rhombohedral GaBNSb (space group R3m, #160) by GGA-PBEsol -> D(E) averaged from about 0.2 eV below to about 0.2 eV above E_F 0.140 states/eV per atom
orthorhombic In2Al2P3As (space group Pmm2, #25), substitutional cadmium on the aluminum site (Cd_Al) (next to 4 P), 1 in 8 by r2SCAN+D3(BJ) (remark: doubtful: it includes the strain energy of another functional's geometry) -> energy of substitution 1.84 eV
rhombohedral PbCdTe2 (space group R-3m, #166) by GGA-PBEsol (remark: without LO-TO splitting) -> top zone-centre optical mode 113 1/cm
Sr3As4 (space group Fdd2), (010) surface, 13.3 Å film by GGA-PBEsol -> electron affinity (EA) 2.77 eV
HfTiZr2O8 (space group C222) by r²SCAN -> energy relative to the composition-weighted average of HfZrO4 and TiZrO4 in their I-4m2 forms 3.941 meV atom⁻¹
trigonal SnGe4C (space group P3m1, #156), neutral vacancy on the germanium sublattice (V_Ge) (next to 4 Ge), 24-atom cell by optB86b-vdW -> D(E) averaged from about 0.4 eV below to about 0.4 eV above E_F 0.320 states/eV per atom
trigonal Li2SnF6 (lithium hexafluorostannate) (space group P-31m, #162), (10-10)-oriented surface, 17.5 Å film by GGA-PBEsol -> VBM depth below vacuum 8.81 eV
trigonal TaNb2C3 (space group P-3m1, #164), (10-10)-oriented surface, 10.9 Å film by PET-OMAD-S (machine-learned potential) -> surface energy γ 3.45 J m-2
rock-salt tantalum carbide, (001)-oriented surface, 13.4 Å film by DFT-LDA -> D(E) averaged from about 0.2 eV below to about 0.2 eV above E_F 0.264 states/eV per atom
monoclinic HfTaS2Te2 (space group P2/m, #10), two-dimensional structure, 1 layer by r2SCAN+D3(BJ) -> D(E) averaged from about 0.2 eV below to about 0.2 eV above E_F 0.503 states/eV per atom
Ag3In2BiO6 (space group C2/m), (010) surface, 5.1 Å film by r²SCAN -> VBM depth below vacuum 4.91 eV
monoclinic SnGeS2 (space group Cm, #8), (010)-oriented surface, 5.8 Å film by WC -> electron affinity (EA) 3.88 eV
GaSb (gallium antimonide), (110)-oriented surface, 13.0 Å film by GGA-PBEsol -> electron affinity (EA) 4.11 eV [experiment: electron affinity 4.06 eV (single crystal, (110) face, photoelectric threshold minus gap)]
zincospiroffite (Zn2Te3O8) by GGA-PBE -> computed E_gap 3.24 eV [experiment: band gap 3.75 eV (single crystal, optical absorption)]
CuPt-ordered InGaSb2, (11-20)-oriented surface, 4.4 Å film by DFT-LDA -> electron affinity (EA) 4.04 eV
monoclinic Al3PAs2 (space group Cc, #9), neutral vacancy on the aluminum sublattice (V_Al) (site 2 of 3), 36-atom cell by HSEsol (remark: doubtful: the moment doesn't fit the electron count, so bands are partly filled on this k-mesh) -> computed widest band gap in the vicinity of the Fermi level 1.176 eV, computed E_LUMO − E_HOMO 0.000 eV, net spin magnetic moment per cell 1.5 Bohr magnetons, maximum local spin moment 0.249 Bohr magnetons
rhombohedral Ga4Al4N4As3P (space group R3m, #160) by AM05 (remark: doubtful: it includes the strain energy of another functional's geometry) -> heat of formation -0.30 eV/atom
cubic Laves phase CaAl2, neutral carbon in an interstitial position (C_i), 24-atom cell by r²SCAN -> D(E) averaged from about 0.4 eV below to about 0.4 eV above E_F 0.391 states/eV per atom
cubic EuO (europium monoxide) (space group Fm-3m, #225) by GGA-PBE -> total magnetic moment per atom 3.47 μB/atom [experiment: saturation moment per atom 3.4 μB (ground state)]
MnP-type platinum silicide, (100)-oriented surface, 8.4 Å film by optB88-vdW (remark: doubtful: it includes the strain energy of another functional's geometry) -> surface energy γ 1.60 J m-2
trigonal Mo2S2SeTe (space group P3m1, #156), neutral selenium antisite on the molybdenum site (Se_Mo) (next to 3 S and 3 Te), 24-atom cell by r²SCAN -> computed E_LUMO − E_HOMO 0.000 eV
trigonal AlBN2 (space group P3m1, #156), (11-20)-oriented surface, 5.7 Å film by GGA-PBEsol -> VBM depth below vacuum 5.13 eV
Pt (platinum) by GGA-PBEsol -> D(E) averaged from about 0.2 eV below to about 0.2 eV above E_F 1.791 states/eV per atom, ⟨v_F⟩ 4.367 10⁵ m/s
TiW4 (space group C2/m) by GGA-PBEsol -> computed E_gap 0.00 eV
monoclinic YSc2Al3N6 (space group P2/m, #10) by GGA-PBE -> electron effective mass m* 0.30 mₑ
Hf2S3Se (space group Cm), sheet, 2 layers by HSE -> VBM depth below vacuum 6.47 eV
CsCl-type MgLi, (110)-oriented surface, 14.5 Å film by GGA-PBEsol -> work function Φ 3.70 eV
monoclinic PtPdSe2S2 (space group Pc, #7), two-dimensional structure, 2 layers by HSE06@PBE -> computed minimum direct band gap 2.013 eV
2H-SiC (space group P63mc), In substituting for Si, 1 in 18 by r²SCAN (remark: doubtful: the moment doesn't fit the electron count, so bands are partly filled on this k-mesh) -> net spin magnetic moment per cell 0.843 Bohr magnetons, maximum local spin moment 0.087 Bohr magnetons
monoclinic LiGaSiO4 (space group C2/m, #12), neutral vacancy on the oxygen sublattice (V_O) (4-fold site), 28-atom cell, from the pure elements by MACE-MPA-0 (machine-learned potential) -> formation energy 5.77 eV
bct indium, (001)-oriented surface, 13.9 Å film by GGA-PBE -> D(E) averaged from about 0.2 eV below to about 0.2 eV above E_F 0.458 states/eV per atom
tetragonal Ti2Mo2CN (space group I-4m2, #119), (100)-oriented surface, 6.3 Å film by GGA-PBEsol -> work function Φ 4.06 eV